DFT results

WSiAs (P4/nmm); BLYP; volume 17 Å³/atom
Ag3Pd3AuSb (Pmmm); DFT-PBEsol; volume 16 Å³/atom
CaCeCo2O6 (R32), at 2 GPa; PET-OMat-S (machine-learned potential); volume 10 Å³/atom
Hf3Ti2MoN6 (Pm), -2.4% biaxial strain in the (010) plane; DFT-r2SCAN; volume 10 Å³/atom
Hf2WNb2N5 (Immm); SevenNet-0 (machine-learned potential); volume 11 Å³/atom
ordered NiGe0.5Si0.5 (Pmn21); DFT-PBE; volume 13 Å³/atom
Zn4S3O (Cm); vdW-DF2; volume 20 Å³/atom
NiRu2 (Immm); DFT (LDA); volume 12 Å³/atom
ordered In0.75Ga0.25Se (P3m1), uniaxially strained by +2% along [1-100]; PBE+D3(BJ); volume 29 Å³/atom
strontium zirconate (Cmcm); rigid-ion Morse (force field); volume 14 Å³/atom; vs experiment: SrZrO3 (Pnma): volume 13.79 Å³/atom (diffraction)
cadmium telluride, at 1 GPa; DFT-PBEsol; volume 33 Å³/atom; vs experiment: CdTe (F-43m) at ambient pressure: volume 34.01 Å³/atom (diffraction)
SrLi4CTe (R3m), at 6 GPa; rSCAN; volume 16 Å³/atom
Ti3Mn3InSb (Amm2), biaxially strained by +0.8% in the (001) plane; PET-OMat-S (machine-learned potential); volume 17 Å³/atom
Ca2RhNiIn2 (P21/m); DFT-PBE; volume 22 Å³/atom
2H-copper gallium oxide, biaxially strained by +1% in the (0001) plane; PET-MAD-S 1.6 (machine-learned potential); volume 11 Å³/atom; vs experiment: unstrained CuGaO2 (R-3m): volume 11.32 Å³/atom (diffraction)
Re2SSeTe2 (P3m1); r²SCAN+rVV10; volume 22 Å³/atom